Computed values

monoclinic Sn3O4 (tritin tetroxide) (#14) by DSH → calculated largest Eg near the Fermi energy 2.795 eV, calculated energy separation between the highest filled and lowest empty states 2.795 eV [observed: Sn3O4 (P21/c): band gap = 2.46 eV (powder, nanostructure, UV-vis diffuse reflectance)]
monoclinic Cu2 Ru1 Sc8 (#12) by r²SCAN → a-axis length 15.83 Å, unit-cell parameter b 4.756 Å, cell parameter along the c axis 6.268 Å, crystallographic density Dx 4.389 g/cc, average distance from each atom to its closest neighbor 2.611 Å, β angle of the conventional unit cell 109.5 degrees